DFT results

PBE run on fluorite-type H2Ti finished: lowest optical phonon at the zone centre (negative if imaginary) = 1113 cm⁻¹
PBEsol+U run on Cd4Mn2S3Se3 (P3m1, no. 156) finished: electron effective mass = 0.09 m_e
PBEsol run on rhombohedral GeSe finished: lattice constant a = 3.916 Å, lattice constant c = 9.816 Å, density = 5.792 g/cm³, mean distance to the nearest neighbour = 2.670 Å, shortest distance from Ge to its first shell of neighbours = 2.670 Å, longest distance from Ge to its first shell of neighbours = 2.923 Å [lab value: c = 10.01 Å (powder XRD); GeSe (orthorhombic, Pnma): density = 5.6 g/cm³ (298 K)]
LDA run on AlIn2N4Y (P1, no. 1) finished: formation energy = -0.9 eV/atom
PBEsol run on K2O7Zn6 (P42/mnm, no. 136), biaxially strained by +0.75% in the (100) plane finished: volume = 13 Å³/atom [lab value: unstrained K2O7Zn6 (P42nm): volume = 13.20 Å³/atom (diffraction)]
MACE-MPA-0 (machine-learned potential) run on ordered PdIn0.5Al1.5 (Fmm2, no. 42) finished: formation energy = -0.5 eV/atom
MACE-MPA-0 (machine-learned potential) run on Ba2O6PbSn (P4/mmm, no. 123) finished: shear modulus (Hill average) = 65.27 GPa, Young's modulus (Hill average) = 164.3 GPa, elastic constant C11 = 214.6 GPa, elastic constant C12 = 66.40 GPa, elastic constant C13 = 61.43 GPa, elastic constant C33 = 212.1 GPa
PBEsol run on S2Se3TeZn6 (Cm, no. 8), ε_[010] = -1.2%, uniaxial finished: longest distance from S to its first shell of neighbours = 2.353 Å, mean transverse strain = 0.354 %
MACE-MPA-0 (machine-learned potential) run on CdO6Zn5 (P3m1, no. 156), biaxially strained by +0.5% in the (0001) plane finished: energy relative to the unstrained cell = 0.362 meV/atom, mean in-plane stress, positive in tension = 0.880 GPa
PBE run on YNbO4 (P-4m2) (remark: doubtful) finished: electron effective mass = 0.64 m_e
r2SCAN run on NiRu (P4/mmm, no. 123) finished: density of states within about 0.2 eV of the Fermi level = 1.226 states/eV per atom, mean Fermi velocity = 4.045 10⁵ m/s
rev-vdW-DF2 run on InBr (Cmcm), -2% uniaxial strain along [100] finished: longest distance from In to its first shell of neighbours = 3.841 Å, mean transverse strain = 0.752 %